compound & symmetry & case & method & atomic volume [Å³/atom] & experiment \\
\hline
Ta$_{2}$ScLaO$_{8}$ & No. 8 & +1% strain applied along the [100] axis & DFT-PBEsol & 13.4 & - \\
Ga & No. 166 & - & DFT-PBEsol & 21.6 & Ga (Cmcm): volume 18.63 Å³/atom (220 K, diffraction) \\
Al$_{3}$Y$_{2}$BN$_{6}$ & No. 156 & - & MACE-MPA-0 (machine-learned potential) & 12.4 & - \\
Ga$_{2}$CS & No. 156 & - & rSCAN & 16.3 & - \\
ZnCd$_{5}$Te$_{6}$ & No. 156 & (11$\bar{2}$0) in-plane biaxial strain of +1.5% & PET-OMAD-S (machine-learned potential) & 33.7 & - \\
NbHfSi$_{2}$C$_{4}$ & No. 156 & -1.5% strain applied along the [0001] axis & optB88-vdW & 12.9 & - \\
Mg2HgSn2S5 & I4/mmm & - & DFT-PBE & 21.7 & - \\
CuPt-ordered InGaAs2 & R3m & +0.5% biaxial strain in the (0001) plane & DFT-PBE & 26.9 & - \\
CdSnO3 & C2/m & -1% biaxial strain in the (001) plane & DFT-r2SCAN & 13.2 & - \\
AlYO$_{3}$ & No. 74 & +1.5% strain applied along the [001] axis & DFT-PBEsol & 10.1 & unstrained AlYO3 (P63/mmc): volume 12.34 Å³/atom (diffraction) \\
KBr & No. 221 & at 2 GPa & PET-MAD-S 1.6 (machine-learned potential) & 28.7 & KBr (Fm-3m) at ambient pressure: volume 35.94 Å³/atom (diffraction) \\
GeSb$_{2}$Te$_{4}$ & No. 119 & - & DFT-r2SCAN & 31.8 & - \\
Ni$_{3}$CoSi$_{8}$ & No. 65 & - & DFT-r2SCAN & 12.8 & - \\
rock-salt AgBr & - & - & PBE+D3(BJ)+SOC & 23.5 & volume 24.07 Å³/atom (diffraction) \\
Ga$_{6}$P$_{5}$As & No. 25 & (100) in-plane biaxial strain of +1.6% & DFT-PBE & 21.8 & - \\
CsCl-type AlIr & - & at 8 GPa & PET-OMAD-S (machine-learned potential) & 12.9 & - \\